compound & space group & system & method & remark & result & lab value \\
\hline
InYAsBr₃ & Pmmm & - & PBEsol & - & density 4.758 g/cm^3; mean nearest-neighbour (NN) spacing 2.761 Å; avg. distance from Y to its 6 NNs 2.829 Å; avg. distance from In to its 6 NNs 2.829 Å & - \\
Sc₂Ge₂Te₅ & P3̄m1 & neutral Ge interstitial, 36-atom cell, from the pure elements & rev-vdW-DF2 & - & E_f 1.09 eV & - \\
indium gallium aluminum oxide (In₂GaAlO₆) & R3 & neutral Ga on the Al site, 40-atom cell, from the pure elements & MACE-MPA-0 (machine-learned potential) & - & E_f 2.85 eV & - \\
Al₂PAs & P3m1 & Zn incorporated on the Al sublattice (next to 3 As and 1 P), 1 in 18 & PBE & - & cell length a 3.953 Å; cell length c 6.555 Å; average distance from the dopant site to its 4 nearest neighbors 2.440 Å; ΔV_atom/V_atom -0.174 % & - \\
scandium gallium nitride (ScGaN₂) & P3m1 & (112̄0)-oriented surface, 10.1 Å film & HSE03 & - & calculated E_gap 2.69 eV & - \\
magnesium cadmium zinc selenide (MgCdZn₃Se₅) & R3m & (112̄0)-oriented surface, 8.2 Å film & PBE+D3 & - & EA 3.72 eV & - \\
Ru₄Ir intermetallic & P3̄m1 & Mn incorporated on the Ru sublattice (site 3 of 4), 12.5% Mn & SCAN & - & average DOS within approximately ±0.4 eV of the Fermi level 0.849 states/eV per atom & - \\
chalcopyrite MgSiN2 & I-42d & (110) surface, 4.9 Å film & PBEsol & - & γ_surf 2.20 J m-2 & - \\
Ga₂TeSe & P6₃mc & two-dimensional crystal, 4 layers & PBE+D3(BJ) & - & calculated E_gap 0.38 eV & GaTe0.5Se0.5 (alloy, monoclinic, C2/m): band gap 1.8 eV (nanostructure, photoluminescence) \\
Fe₇Co₅NiPt intermetallic & Amm2 & - & EAM (force field) & - & bulk modulus B 195 GPa & - \\
Si2CGe & R3m & neutral C vacancy, 28-atom cell, from the pure elements & r²SCAN & - & E_f -0.59 eV & - \\
B1 AgCl (001) & - & 11.2 Å film & r²SCAN & - & calculated E_g^dir 2.678 eV & bulk AgCl (Fm-3m): smallest direct gap 5.15 eV \\
sodium indium oxide (NaInO₂) & R3̄m & neutral Na vacancy, 28-atom cell & PBEsol & - & average outward displacement of the defect's nearest neighbors 0.079 Å; largest displacement of a host atom 0.080 Å & - \\
β-MgCl2 & P-3m1 & sheet, 3 layers & PBE0 & - & calculated E_g^dir 7.749 eV & bulk MgCl2 (R-3m): band gap 7.5 eV (estimated from Cl K X-ray emission and absorption spectra) \\
spinel CdAl2O4 & Fd-3m & - & PBEsol & - & volume 10.6 A^3/atom & - \\
scandium manganese nickel phosphide (ScMnNi₂P₂) & Pmc2₁ & (010)-oriented surface, 6.9 Å film & r²SCAN & doubtful: it includes the strain energy of another functional's geometry & γ_surf 1.82 J m-2 & - \\
ZrHf₂S₃Se₃ & - & neutral S on the Se site (next to 1 Hf and 2 Zr) in a sheet, 27-atom cell & PBEsol & - & vertical distance between the top and bottom atoms 3.211 Å; average outward displacement of the defect's nearest neighbors -0.018 Å; largest displacement of a host atom 0.025 Å & - \\
titanium sulfide (TiS) & - & (101̄0)-oriented film, about 8 Å thick, with Te for the outermost S & HSEsol & - & magnetic moment 0.37 Bohr magnetons per atom & - \\
CuAl2-type In₂Ag (101) & - & 4.5 Å film & PBE & - & γ_surf 0.51 J m-2 & - \\
tantalum niobium carbide (TaNbC₂) & P6̄m2 & (112̄0)-oriented surface, 3.7 Å film & PBE & - & calculated E_gap 0.00 eV & - \\
rock-salt ScN (001) & - & 9.0 Å film & PBEsol & doubtful: the gap is so narrow that the bands may be crossed or inverted & calculated E_g^dir 0.036 eV & bulk ScN (rock-salt, Fm-3m): smallest direct gap 2.1 eV \\
GeSb2Te4 & R-3m & Ga substituting for Ge, 1 in 4 & r²SCAN & - & average DOS within approximately ±0.4 eV of the Fermi level 0.452 states/eV per atom & - \\
Fe₇Co₄Ni₃ intermetallic & P4/mmm & - & optB88-vdW & - & average DOS within approximately ±0.4 eV of the Fermi level 1.109 states/eV per atom; spin polarization P close to the Fermi level -68.47 %; maximum local spin moment 2.653 Bohr magnetons & - \\
CoIr₂ intermetallic & P3̄m1 & (0001)-oriented surface, 6.4 Å film & PW91 & - & average DOS within approximately ±0.2 eV of the Fermi level 1.570 states/eV per atom; spin polarization P close to the Fermi level 18.55 %; maximum local spin moment 1.854 Bohr magnetons & - \\